{"formula": "Nb₂Si₃C₅", "sg": "P3m1, trigonal", "xc": "r2SCAN", "remark": "without LO-TO splitting", "top optical phonon [cm-1]": 809}
{"formula": "GdLaON", "sg": "P2/m, monoclinic", "xc": "HSE06", "energy of formation [eV/atom]": -2.2}
{"formula": "SrPtP", "sg": "P6₃/mmc, hexagonal", "xc": "PBEsol", "remark": "doubtful", "phonon-limited resistivity at 300 K [μΩ cm]": 37}
{"formula": "GaAl₃N₃Bi", "sg": "P3m1, trigonal", "xc": "r2SCAN+rVV10", "density of states within about 0.2 eV of the Fermi level [states/eV per atom]": 0.142}
{"formula": "CaMnF₆", "sg": "R3̄, rhombohedral", "case": "uniaxially strained by -4.5% along [0001], zero transverse strain", "xc": "optB86b-vdW+U", "largest spin moment on one atom [μB]": 2.909}
{"formula": "Sr₂GeSe₄", "sg": "P2₁/m, monoclinic", "case": "at the lattice parameters of Sr₂GeS₄", "lab value": "unstrained Sr2GeSe4 (Ama2): band gap 2.0 eV (optical)", "xc": "RS-DDH", "computed smallest direct gap [eV]": 2.390}
{"formula": "Cu2O", "sg": "Pn-3m", "case": "-1.5% biaxial strain in the (111) plane", "xc": "PBEsol", "energy relative to the unstrained cell [meV/atom]": 0.435, "mean in-plane stress, positive in tension [GPa]": -0.264}
{"formula": "CaLaZnTaO₆", "sg": "Cm, monoclinic", "xc": "HISS+SOC", "bulk modulus [GPa]": 164}
{"formula": "Ti3Mo2", "sg": "R-3m", "case": "+2% biaxial strain in the (0001) plane", "xc": "r2SCAN", "lattice constant a [Å]": 4.584, "lattice constant c [Å]": 13.68, "density [g/cm³]": 6.715, "mean distance to the nearest neighbour [Å]": 2.646, "shortest distance from Ti to its first shell of neighbours [Å]": 2.705, "longest distance from Ti to its first shell of neighbours [Å]": 3.231}
{"formula": "IrRuCu₂Al₄", "sg": "P3m1, trigonal", "xc": "HISS+SOC", "computed band gap [eV]": 0.0}
{"formula": "Cd₄ZnS₅", "sg": "I4̄m2, tetragonal", "xc": "LDA", "remark": "without LO-TO splitting", "top optical phonon [cm-1]": 321}
{"formula": "InGa₅P₅Sb", "sg": "P3m1, trigonal", "xc": "sX-LDA", "computed smallest direct gap [eV]": 0.253}
{"formula": "InGa₆P₄Sb₃", "sg": "Cm, monoclinic", "xc": "MACE-MPA-0 (machine-learned potential)", "shear modulus (Hill average) [GPa]": 29.52, "Young's modulus (Hill average) [GPa]": 75.53, "Poisson's ratio (Hill average)": 0.279, "Vickers hardness (empirical estimate) [GPa]": 4.458, "longitudinal speed of sound in a polycrystal [km/s]": 4.471, "transverse speed of sound in a polycrystal [km/s]": 2.475}
{"formula": "TiVCr₄", "sg": "F4̄3m, cubic", "xc": "HSE06", "volume [Å³/atom]": 12}
{"formula": "Pb₄Mg₃Se₂Te₅", "sg": "R3m, rhombohedral", "xc": "r2SCAN", "remark": "without LO-TO splitting", "top optical phonon [cm-1]": 269}
{"formula": "BaGa₂Se₄", "sg": "I4/m, tetragonal", "xc": "PBEsol", "energy of formation [eV/atom]": -1.0}
{"formula": "CaSnP₂O₈", "sg": "C2/m, monoclinic", "xc": "PBEsol", "bulk modulus [GPa]": 73}
{"formula": "BaNi₃Zn₂", "sg": "P6/mmm, hexagonal", "xc": "PBEsol", "lowest optical phonon at the zone centre (negative if imaginary) [cm⁻¹]": 36.87, "resistivity from phonons at 300 K (in the basal plane) [μΩ cm]": 34.69, "resistivity from phonons at 300 K (along c) [μΩ cm]": 6.675, "electron-phonon coupling constant λ": 0.251, "electrons' mean free path at 300 K [nm]": 9.509}
{"formula": "Li₃H₃P₂", "sg": "Pm, monoclinic", "xc": "PBEsol", "lowest optical phonon at the zone centre (negative if imaginary) [cm⁻¹]": -174.3, "mean electronic relative permittivity": 4.825, "long-wavelength refractive index (mean over directions)": 2.197}
{"formula": "Hf2ZrVN2", "sg": "Pm", "xc": "revTPSS", "remark": "doubtful: it includes the strain energy of another functional's geometry", "energy of formation [eV/atom]": -1.2}
{"formula": "Ta₃Mo₅", "sg": "Im3̄m, cubic", "xc": "PET-OMat-S (machine-learned potential)", "volume [Å³/atom]": 17}
{"formula": "Nb₂MoAu", "sg": "Fm3̄m, cubic", "xc": "HSE06", "computed band gap [eV]": 0.0}
{"formula": "BaAl₂Te₄", "sg": "Cccm, orthorhombic", "xc": "AM05", "computed smallest direct gap [eV]": 1.744}
{"formula": "VPd5", "sg": "Cmmm", "xc": "r2SCAN", "lowest optical phonon at the zone centre (negative if imaginary) [cm⁻¹]": 118.5}